First-principles data

When WNbSiP [Imm2] is calculated with r2SCAN+D3(BJ)-ATM, the E$_f$ is -0.58 eV atom⁻¹. When SnAu [Fm-3m] is calculated with HSE06, the E$_f$ is -0.04 eV atom⁻¹. In experiments on SnAu (Δ, P63/mmc), the formation enthalpy is -30.45 kJ/mol (273 K). We ran r2SCAN on ZnNiRuSc [Pmmm] and found that its lattice parameter a is 3.281 Å, its unit-cell parameter b is 4.119 Å, its cell parameter along the c axis is 4.144 Å, its theoretical density is 8.008 g/cm^3 and its average distance from each atom to its closest neighbor is 2.633 Å. We ran EAM (force field) on CuNi$_3$Co$_2$ [P4/mmm] and found that its volume is 11.1 A^3/atom. We ran r2SCAN on orthorhombic Bi$_2$SiO$_5$ [Cmc2$_1$] ([100] axis strained uniaxially by -1%) and found that its volume is 13.9 A^3/atom. When Rh$_2$LiGe [Immm] is calculated with PBEsol, the volume is 12.4 A^3/atom. When PbSn$_2$Si [P3m1] (pressurized to 3 GPa) is calculated with r2SCAN, the calculated band-gap energy is 0.00 eV. When Nb$_3$CN$_2$ [P-62m] is calculated with PBEsol, the E$_f$ is -1.00 eV atom⁻¹. When ordered ZnTe$_{0.25}$S$_{0.75}$ [Pm] is calculated with optB86b-vdW, the m$_e$* is 0.17 m0. We ran LDA on ordered Cd$_{0.125}$Hg$_{0.375}$Zn$_{0.5}$Te [P3m1] and found that its calculated band-gap energy is 0.00 eV. We ran DD-RSH-CAM on scheelite-type ZrGeO$_4$ (under biaxial strain of +0.8% in the (100) plane) and found that its calculated smallest direct gap is 7.386 eV. We ran SevenNet-0 (machine-learned potential) on PdPtAgTa [I-4m2] and found that its volume is 16.2 A^3/atom. When MnFe2Al3 [P4/mmm] is calculated with PET-OMat-S (machine-learned potential) (remark: without LO-TO splitting), the highest Γ-point phonon frequency is 342 1/cm. We ran DSH on Lu$_4$Ba$_3$O$_9$ [R32] (under +1.8% shear between [11-20] and [1-100]) and found that its calculated smallest direct gap is 6.028 eV. Experiment gives unstrained Lu4Ba3O9 (R3) a band gap of 5.64 eV (powder, diffuse reflectance). When HfCaN$_2$ [I4$_1$/amd] is calculated with PET-OMat-S (machine-learned potential), the E$_f$ is -1.55 eV atom⁻¹. We ran LDA on NaGeO$_6$I [P312] (remark: without LO-TO splitting) and found that its highest Γ-point phonon frequency is 676 1/cm. We ran SCAN on wurtzite GaN [P6$_3$mc] ([11-20] axis strained uniaxially by +2.4%) and found that its calculated band-gap energy is 2.07 eV. Experiment gives unstrained GaN (hexagonal, P63mc) a band gap of 3.45 eV. When B2 CoSi (under biaxial strain of -0.75% in the (001) plane) is calculated with PET-OMat-S (machine-learned potential) (remark: without LO-TO splitting), the highest Γ-point phonon frequency is 271 1/cm. Experimentally, unstrained CoSi (B20 cubic, P213) has a highest zone-centre phonon of 423.4 cm⁻¹ (single crystal, 40 K, inelastic neutron scattering). We ran r2SCAN+SOC on ZrO2 [C2/m] and found that its volume is 14.9 A^3/atom. In experiments on ZrO2 (P21/c), the volume is 11.73 Å³/atom (298 K, diffraction). When KCdCl2Br [P4/mmm] is calculated with B3LYP, the volume is 31.4 A^3/atom. We ran PET-OMAD-S (machine-learned potential) on Li6LuSb4Y [C2/m] (remark: without LO-TO splitting) and found that its highest Γ-point phonon frequency is 404 1/cm. We ran LDA on YRbSSe [R3m] and found that its m$_e$* is 0.48 m0. When CsRbY2Se4 [P-6m2] is calculated with r2SCAN, the frequency of the lowest Γ-point optical mode (negative values denote imaginary frequencies) is 36.26 1/cm, the directionally averaged lattice thermal conductivity κ$_L$ at room temperature is 2.651 W/(m K), the κ$_L$ (⊥ c, 300 K) is 3.337 W/(m K), the κ$_L$,c(300 K) is 1.279 W/(m K) and the κ$_l$,avg (300 K, no isotope scattering) is 2.676 W/(m K). When Li$_3$PS$_4$ [I-42m] (using the Li$_3$PSe$_4$ cell parameters) is calculated with r2SCAN, the frequency of the lowest Γ-point optical mode (negative values denote imaginary frequencies) is 98.30 1/cm, the one-third of the trace of the high-frequency dielectric tensor is 3.584, the mean long-wavelength refractive index is 1.893 and the double refraction (n$_e$ − n$_o$) is 0.031.